Simulation summary

α-GeTe (at 6 GPa) was studied in LDA (remark: doubtful: the gap is so narrow that the bands may be crossed or inverted), where its theoretical smallest direct gap equals 0.152 eV.

Experimentally, unstrained Fe0.25Co0.25Ni0.25Pt0.25 (alloy, Fm-3m) has a saturation moment per atom of 1.456 μB (50 K, isothermal magnetization curve). Within LDA, orthorhombic FeCoPtNi [Pmmm] ([010]–[100] shear strain: +3%) is found to have a magnetic moment of 1.31 μB/atom.

In experiments on AlPO4 (phase not stated), the optical gap is 8.1 eV. Within HSEsol, monoclinic AlPO₄ [P2₁] is found to have a theoretical band gap of 7.27 eV.

monoclinic Bi₂TiMoO₈ [C2] was studied in PBE, where its formation energy equals -1.97 eV/atom.

Within WC, tetragonal Co₄Fe₂InGe [P4/nmm] is found to have a largest spin moment on one atom of 2.840 μB.

Within r²SCAN, monoclinic Na₃MnO₃ [P2₁/c] is found to have a largest spin moment on one atom of 3.560 μB.

Within SCAN, orthorhombic Pb₃HfTi₂O₉ [Cmmm] (remark: doubtful) is found to have a hole mass (harmonic mean over directions) of 0.490 m_e.

rhombohedral Zr₂Ti₂VN₅ [R3m] was studied in PBEsol, where its volume equals 10.1 Å³/atom.

Within r²SCAN, GdAuIn [P-62m] (+4.5% shear strain between [11-20] and [0001]) (remark: doubtful) is found to have a density of states within about 0.2 eV of the Fermi level of 0.371 states/eV per atom and a spin polarisation near the Fermi level of -11.75 %.

monoclinic Co₂PtNiSi₄ [Pm] (under uniaxial strain of +1.2% in the [010] direction) was studied in SevenNet-l3i5 (machine-learned potential), where its energy relative to the unstrained cell equals 0.256 meV/atom and its uniaxial stress, positive in tension equals 0.533 GPa.

Within PW91, cubic CsRbCd₂F₆ [Fm3̄m] (under uniaxial strain of +1% in the [111] direction) is found to have a volume of 18.6 Å³/atom.

Within optB88-vdW, tetragonal NbZrTi₂O₈ [P4̄m2] is found to have a largest spin moment on one atom of 0.295 μB.

ScGe2SbTe5 [P3m1] (+3.6% uniaxial strain along [11-20]) was studied in rev-vdW-DF2, where its energy relative to the unstrained cell equals 6.763 meV/atom and its uniaxial stress, positive in tension equals 2.064 GPa.

Within r²SCAN, an isolated sheet of WSeTe (uniaxial Δa/a0 = +1.5%, with a the shortest lattice vector) is found to have a work function of 4.81 eV.

Within SevenNet-l3i5 (machine-learned potential), monoclinic Ru₄GeSi₃ [P2₁] (remark: without LO-TO splitting) is found to have a highest zone-center phonon of 436 cm-1.

Within PBEsol, orthorhombic TiNiGe₂ [Pmn2₁] is found to have a density of states within about 0.2 eV of the Fermi level of 0.414 states/eV per atom.

As measured, LaScO3 (Pnma) has a band gap of 6.0 eV (onset of optical conductivity). Within HSEsol, trigonal LaScO₃ [P3m1] is found to have a theoretical smallest direct gap of 5.200 eV.

Within MS2, ZrCuHg2 [F-43m] is found to have a density of states within about 0.2 eV of the Fermi level of 0.399 states/eV per atom and a mean Fermi velocity of 5.908 10⁵ m/s.

B2 AlSb was studied in PW91, where its density of states within about 0.2 eV of the Fermi level equals 0.510 states/eV per atom.

GaAl3Sb4 [Pmm2] was studied in PBEsol, where its formation energy equals 0.13 eV/atom.

Within PBE, B2 RuAl [Pm-3m] (at 3 GPa) is found to have a density of states within about 0.2 eV of the Fermi level of 0.795 states/eV per atom and a mean Fermi velocity of 5.554 10⁵ m/s.

monoclinic ZrTiSi₄ [C2/m] (ε_biax = -0.5% in the (010) plane) was studied in LDA, where its theoretical band gap equals 0.00 eV.

Experimentally, MgSiO3 (P21/c) has a volume of 10.46 Å³/atom (diffraction). clinoenstatite (MgSiO3) [P21/c] was studied in PBE, where its volume equals 10.8 Å³/atom.

Within SevenNet-0 (machine-learned potential), tetragonal TiTaO₄ [I4̄m2] is found to have a volume of 12.6 Å³/atom.

Within PBE, hexagonal VN [P6₃/mmc] is found to have a density of states at the Fermi level of 0.555 states/eV per atom, a mean Fermi velocity of 2.411 10⁵ m/s and an energy relative to the rocksalt structure of -84.51 meV/atom.

Within LDA, orthorhombic SnSiO₄ [Cmmm] (ε_biax = +2.4% in the (001) plane) (remark: without LO-TO splitting) is found to have a highest zone-center phonon of 798 cm-1.

Sn2SiGeO8 [Pmmm] (+2% biaxial strain in the (001) plane, other dimensions held) was studied in PBEsol, where its mean distance to the nearest neighbour equals 1.934 Å, its shortest distance from Si to its first shell of neighbours equals 1.848 Å and its longest distance from Si to its first shell of neighbours equals 1.942 Å.

cubic AlIn₃P₄ [P4̄3m] was studied in PBE, where its lattice constant a equals 5.839 Å, its density equals 4.131 g/cm³ and its mean distance to the nearest neighbour equals 2.470 Å.

monoclinic In₆Se₇ [P2₁/m] (ε_biax = +2.4% in the (001) plane) was studied in PBEsol, where its energy relative to the unstrained cell equals 6.286 meV/atom and its mean in-plane stress, positive in tension equals 1.609 GPa.

Within GFN1-xTB (tight binding), Ga7P4As3 [R3] is found to have a bulk modulus of 64 GPa.

rhombohedral Li₅CrFe₄O₁₀ [R3̄m] was studied in PBE+U, where its magnetic moment equals 0.15 μB/atom.

Within PBE, cubic Lu₂Ni₂₁B₆ [Fm3̄m] is found to have a volume of 10.3 Å³/atom.